{"formula": "BeO", "sg": "P63mc, no. 186", "xc": "Boltzmann equation in r²SCAN", "fraction of the phonon thermal conductivity carried by interband tunneling at room temperature (r2SCAN BTE) [%]": 0.17, "ratio of maximum to minimum directional lattice thermal conductivity at room temperature from the Boltzmann transport equation with the r2SCAN functional": 1.32, "r2SCAN BTE phonon thermal conductivity κ_ph in the direction of poorest heat conduction at room temperature [W/m·K]": 257.29, "mean ratio of phonon line width to phonon frequency at room temperature (DFT-BTE, r2SCAN) [%]": 0.18, "orientationally averaged κ_lat at room temperature from r2SCAN [W/m·K]": 312.0, "experiment": "BeO (alpha, P63mc): thermal conductivity 2.72 W/(cm K) (300 K)"}
{"formula": "ZnInAlO4", "sg": "Cmcm, no. 63", "xc": "Boltzmann equation in r²SCAN", "fraction of the phonon thermal conductivity carried by interband tunneling at room temperature (r2SCAN BTE) [%]": 1.93, "ratio of maximum to minimum directional lattice thermal conductivity at room temperature from the Boltzmann transport equation with the r2SCAN functional": 1.46, "r2SCAN BTE phonon thermal conductivity κ_ph in the direction of poorest heat conduction at room temperature [W/m·K]": 14.31, "mean ratio of phonon line width to phonon frequency at room temperature (DFT-BTE, r2SCAN) [%]": 1.51, "orientationally averaged κ_lat at room temperature from r2SCAN [W/m·K]": 17.07}
{"formula": "CeCmO4", "sg": "P21/m, no. 11", "xc": "Boltzmann equation in r²SCAN", "fraction of the phonon thermal conductivity carried by interband tunneling at room temperature (r2SCAN BTE) [%]": 15.63, "mean ratio of phonon line width to phonon frequency at room temperature (DFT-BTE, r2SCAN) [%]": 3.75}
{"formula": "CdSb2", "sg": "Pna21", "xc": "Boltzmann equation in r²SCAN+rVV10", "fraction of the phonon thermal conductivity carried by interband tunneling at room temperature (r2SCAN BTE) [%]": 2.12, "ratio of maximum to minimum directional lattice thermal conductivity at room temperature from the Boltzmann transport equation with the r2SCAN functional": 1.13, "r2SCAN BTE phonon thermal conductivity κ_ph in the direction of poorest heat conduction at room temperature [W/m·K]": 2.80, "mean ratio of phonon line width to phonon frequency at room temperature (DFT-BTE, r2SCAN) [%]": 1.93, "orientation-averaged phonon thermal conductivity at room temperature from r²SCAN Boltzmann transport calculations [W/m·K]": 2.96}
{"formula": "ScGaO3", "sg": "P63cm, no. 185", "xc": "Boltzmann equation in r²SCAN", "fraction of the phonon thermal conductivity carried by interband tunneling at room temperature (r2SCAN BTE) [%]": 6.24, "lattice thermal conductivity anisotropy κ_max/κ_min at room temperature (r2SCAN)": 1, "lattice thermal conductivity along the least conductive direction at room temperature (r2SCAN) [W/m·K]": 12.78, "mean relative phonon linewidth at room temperature (r2SCAN) [%]": 1.7, "orientation-averaged phonon thermal conductivity at room temperature from r²SCAN Boltzmann transport calculations [W/m·K]": 12.94}
{"formula": "K6NaGeVO8", "sg": "P-1", "xc": "Boltzmann equation in r²SCAN", "fraction of the phonon thermal conductivity carried by interband tunneling at room temperature (r2SCAN BTE) [%]": 54.18, "ratio of maximum to minimum directional lattice thermal conductivity at room temperature from the Boltzmann transport equation with the r2SCAN functional": 1.24, "r2SCAN BTE phonon thermal conductivity κ_ph in the direction of poorest heat conduction at room temperature [W/m·K]": 0.70, "mean ratio of phonon line width to phonon frequency at room temperature (DFT-BTE, r2SCAN) [%]": 7.21, "orientationally averaged κ_lat at room temperature from r2SCAN [W/m·K]": 0.78}
{"formula": "Ba2WO5", "sg": "Pnma", "xc": "Boltzmann equation in r²SCAN", "fraction of the phonon thermal conductivity carried by interband tunneling at room temperature (r2SCAN BTE) [%]": 30.63, "lattice thermal conductivity anisotropy κ_max/κ_min at room temperature (r2SCAN)": 2.2, "lattice thermal conductivity along the least conductive direction at room temperature (r2SCAN) [W/m·K]": 1.05, "mean relative phonon linewidth at room temperature (r2SCAN) [%]": 4.2, "orientation-averaged phonon thermal conductivity at room temperature from r²SCAN Boltzmann transport calculations [W/m·K]": 1.49}
{"formula": "CdGa2SnP4", "sg": "I-42m", "xc": "Boltzmann equation in r²SCAN+rVV10", "fraction of the phonon thermal conductivity carried by interband tunneling at room temperature (r2SCAN BTE) [%]": 0.24, "ratio of maximum to minimum directional lattice thermal conductivity at room temperature from the Boltzmann transport equation with the r2SCAN functional": 1.15, "r2SCAN BTE phonon thermal conductivity κ_ph in the direction of poorest heat conduction at room temperature [W/m·K]": 23.84, "mean ratio of phonon line width to phonon frequency at room temperature (DFT-BTE, r2SCAN) [%]": 0.32, "average lattice thermal conductivity at room temperature (r2SCAN+rVV10) [W/m·K]": 26.2}
{"formula": "Ag6Cd3Sb4Se9S3", "sg": "R3, no. 146", "xc": "Boltzmann equation in r²SCAN", "fraction of the phonon thermal conductivity carried by interband tunneling at room temperature (r2SCAN BTE) [%]": 37.12, "ratio of maximum to minimum directional lattice thermal conductivity at room temperature from the Boltzmann transport equation with the r2SCAN functional": 1.04, "r2SCAN BTE phonon thermal conductivity κ_ph in the direction of poorest heat conduction at room temperature [W/m·K]": 0.39, "mean ratio of phonon line width to phonon frequency at room temperature (DFT-BTE, r2SCAN) [%]": 7.07, "orientationally averaged κ_lat at room temperature from r2SCAN [W/m·K]": 0.39}
{"formula": "PaCoGe", "sg": "Pnma, no. 62", "xc": "Boltzmann equation in r²SCAN", "fraction of the phonon thermal conductivity carried by interband tunneling at room temperature (r2SCAN BTE) [%]": 4.00, "ratio of maximum to minimum directional lattice thermal conductivity at room temperature from the Boltzmann transport equation with the r2SCAN functional": 1.95, "r2SCAN BTE phonon thermal conductivity κ_ph in the direction of poorest heat conduction at room temperature [W/m·K]": 2.37, "mean ratio of phonon line width to phonon frequency at room temperature (DFT-BTE, r2SCAN) [%]": 2.00, "orientation-averaged phonon thermal conductivity at room temperature from r²SCAN Boltzmann transport calculations [W/m·K]": 3.54}
{"formula": "MnGeO4", "sg": "P2/c, no. 13", "xc": "Boltzmann equation in r²SCAN", "fraction of the phonon thermal conductivity carried by interband tunneling at room temperature (r2SCAN BTE) [%]": 1.12, "mean ratio of phonon line width to phonon frequency at room temperature (DFT-BTE, r2SCAN) [%]": 0.80}
{"formula": "Ag2InGaO4", "sg": "P-3m1, no. 164", "xc": "Boltzmann equation in r²SCAN", "fraction of the phonon thermal conductivity carried by interband tunneling at room temperature (r2SCAN BTE) [%]": 2.20, "ratio of maximum to minimum directional lattice thermal conductivity at room temperature from the Boltzmann transport equation with the r2SCAN functional": 1.56, "r2SCAN BTE phonon thermal conductivity κ_ph in the direction of poorest heat conduction at room temperature [W/m·K]": 11.43, "mean ratio of phonon line width to phonon frequency at room temperature (DFT-BTE, r2SCAN) [%]": 2.30, "orientation-averaged phonon thermal conductivity at room temperature from r²SCAN Boltzmann transport calculations [W/m·K]": 13.56, "direction-averaged κ_L (r2SCAN, 300 K, 50 nm grains) [W/m·K]": 6.8}
{"formula": "AgGaSnSiP4", "sg": "P-42c", "xc": "Boltzmann equation in r²SCAN", "fraction of the phonon thermal conductivity carried by interband tunneling at room temperature (r2SCAN BTE) [%]": 0.58, "ratio of maximum to minimum directional lattice thermal conductivity at room temperature from the Boltzmann transport equation with the r2SCAN functional": 1.17, "r2SCAN BTE phonon thermal conductivity κ_ph in the direction of poorest heat conduction at room temperature [W/m·K]": 13.15, "mean ratio of phonon line width to phonon frequency at room temperature (DFT-BTE, r2SCAN) [%]": 0.82, "orientation-averaged phonon thermal conductivity at room temperature from r²SCAN Boltzmann transport calculations [W/m·K]": 14.60, "direction-averaged κ_L (r2SCAN, 300 K, 50 nm grains) [W/m·K]": 3.2}
{"formula": "BiScTeO6", "sg": "P-31c, no. 163", "xc": "Boltzmann equation in r²SCAN", "fraction of the phonon thermal conductivity carried by interband tunneling at room temperature (r2SCAN BTE) [%]": 11.11, "ratio of maximum to minimum directional lattice thermal conductivity at room temperature from the Boltzmann transport equation with the r2SCAN functional": 1.10, "lattice thermal conductivity along the least conductive direction at room temperature (r2SCAN) [W/m·K]": 3.30, "mean ratio of phonon line width to phonon frequency at room temperature (DFT-BTE, r2SCAN) [%]": 1.86, "orientation-averaged phonon thermal conductivity at room temperature from r²SCAN Boltzmann transport calculations [W/m·K]": 3.50}
{"formula": "Ru2TiGe", "sg": "P4/mmm, no. 123", "xc": "Boltzmann equation in r²SCAN+rVV10", "fraction of the phonon thermal conductivity carried by interband tunneling at room temperature (r2SCAN BTE) [%]": 0.85, "mean ratio of phonon line width to phonon frequency at room temperature (DFT-BTE, r2SCAN) [%]": 0.59}
{"formula": "Ag3InGa2Se6", "sg": "I-4", "xc": "Boltzmann equation in r²SCAN+rVV10", "fraction of the phonon thermal conductivity carried by interband tunneling at room temperature (r2SCAN BTE) [%]": 39.00, "ratio of maximum to minimum directional lattice thermal conductivity at room temperature from the Boltzmann transport equation with the r2SCAN functional": 1.18, "r2SCAN BTE phonon thermal conductivity κ_ph in the direction of poorest heat conduction at room temperature [W/m·K]": 0.43, "mean ratio of phonon line width to phonon frequency at room temperature (DFT-BTE, r2SCAN) [%]": 6.70, "orientation-averaged phonon thermal conductivity at room temperature from r²SCAN Boltzmann transport calculations [W/m·K]": 0.48}
{"formula": "X1-La2SiO5", "xc": "Boltzmann equation in r²SCAN", "fraction of the phonon thermal conductivity carried by interband tunneling at room temperature (r2SCAN BTE) [%]": 15.45, "ratio of maximum to minimum directional lattice thermal conductivity at room temperature from the Boltzmann transport equation with the r2SCAN functional": 1.37, "lattice thermal conductivity along the least conductive direction at room temperature (r2SCAN) [W/m·K]": 2.60, "mean ratio of phonon line width to phonon frequency at room temperature (DFT-BTE, r2SCAN) [%]": 2.59, "orientation-averaged phonon thermal conductivity at room temperature from r²SCAN Boltzmann transport calculations [W/m·K]": 3.09}
{"formula": "AlN", "sg": "Fm-3m", "xc": "Boltzmann equation in r²SCAN", "fraction of the phonon thermal conductivity carried by interband tunneling at room temperature (r2SCAN BTE) [%]": 1.00, "ratio of maximum to minimum directional lattice thermal conductivity at room temperature from the Boltzmann transport equation with the r2SCAN functional": 1.00, "r2SCAN BTE phonon thermal conductivity κ_ph in the direction of poorest heat conduction at room temperature [W/m·K]": 75.43, "mean ratio of phonon line width to phonon frequency at room temperature (DFT-BTE, r2SCAN) [%]": 0.80, "orientation-averaged phonon thermal conductivity at room temperature from r²SCAN Boltzmann transport calculations [W/m·K]": 75.43, "direction-averaged κ_L (r2SCAN, 300 K, 20 nm grains) [W/m·K]": 22.9, "experiment": "AlN (P63mc): thermal conductivity 285 W/(m K) (295 K)"}
{"formula": "GaP3N6", "sg": "Fdd2, no. 43", "xc": "Boltzmann equation in r²SCAN", "fraction of the phonon thermal conductivity carried by interband tunneling at room temperature (r2SCAN BTE) [%]": 2.49, "ratio of maximum to minimum directional lattice thermal conductivity at room temperature from the Boltzmann transport equation with the r2SCAN functional": 1.81, "lattice thermal conductivity along the least conductive direction at room temperature (r2SCAN) [W/m·K]": 15.5, "mean ratio of phonon line width to phonon frequency at room temperature (DFT-BTE, r2SCAN) [%]": 0.60, "orientation-averaged phonon thermal conductivity at room temperature from r²SCAN Boltzmann transport calculations [W/m·K]": 21.60}
{"formula": "ordered GaSb0.5P0.5", "sg": "I-42d, no. 122", "xc": "Boltzmann equation in r²SCAN", "fraction of the phonon thermal conductivity carried by interband tunneling at room temperature (r2SCAN BTE) [%]": 0.49, "ratio of maximum to minimum directional lattice thermal conductivity at room temperature from the Boltzmann transport equation with the r2SCAN functional": 1.12, "r2SCAN BTE phonon thermal conductivity κ_ph in the direction of poorest heat conduction at room temperature [W/m·K]": 25.46, "mean ratio of phonon line width to phonon frequency at room temperature (DFT-BTE, r2SCAN) [%]": 0.50, "orientation-averaged phonon thermal conductivity at room temperature from r²SCAN Boltzmann transport calculations [W/m·K]": 27.49, "direction-averaged κ_L (r2SCAN, 300 K, 20 nm grains) [W/m·K]": 3.6}
{"formula": "Cd2OS", "sg": "I-42d, no. 122", "xc": "Boltzmann equation in r²SCAN", "fraction of the phonon thermal conductivity carried by interband tunneling at room temperature (r2SCAN BTE) [%]": 2.47, "ratio of maximum to minimum directional lattice thermal conductivity at room temperature from the Boltzmann transport equation with the r2SCAN functional": 1.09, "r2SCAN BTE phonon thermal conductivity κ_ph in the direction of poorest heat conduction at room temperature [W/m·K]": 4.96, "mean ratio of phonon line width to phonon frequency at room temperature (DFT-BTE, r2SCAN) [%]": 1.26, "orientationally averaged κ_lat at room temperature from r2SCAN [W/m·K]": 5.2}
{"formula": "MnSiN2", "sg": "P41212, no. 92", "xc": "Boltzmann equation in r²SCAN", "fraction of the phonon thermal conductivity carried by interband tunneling at room temperature (r2SCAN BTE) [%]": 1.82, "mean ratio of phonon line width to phonon frequency at room temperature (DFT-BTE, r2SCAN) [%]": 1.09}
{"formula": "CaIn2O4", "sg": "Fd-3m, no. 227", "xc": "Boltzmann equation in r²SCAN", "fraction of the phonon thermal conductivity carried by interband tunneling at room temperature (r2SCAN BTE) [%]": 4.00, "ratio of maximum to minimum directional lattice thermal conductivity at room temperature from the Boltzmann transport equation with the r2SCAN functional": 1.00, "r2SCAN BTE phonon thermal conductivity κ_ph in the direction of poorest heat conduction at room temperature [W/m·K]": 14.69, "mean relative phonon linewidth at room temperature (r2SCAN) [%]": 1.6, "orientationally averaged κ_lat at room temperature from r2SCAN [W/m·K]": 14.69}
{"formula": "Cd2GeSiAs4", "sg": "I-4", "xc": "Boltzmann equation in r²SCAN+rVV10", "fraction of the phonon thermal conductivity carried by interband tunneling at room temperature (r2SCAN BTE) [%]": 1.11, "ratio of maximum to minimum directional lattice thermal conductivity at room temperature from the Boltzmann transport equation with the r2SCAN functional": 1.11, "r2SCAN BTE phonon thermal conductivity κ_ph in the direction of poorest heat conduction at room temperature [W/m·K]": 6.40, "mean ratio of phonon line width to phonon frequency at room temperature (DFT-BTE, r2SCAN) [%]": 1.17, "average lattice thermal conductivity at room temperature (r2SCAN+rVV10) [W/m·K]": 6.9}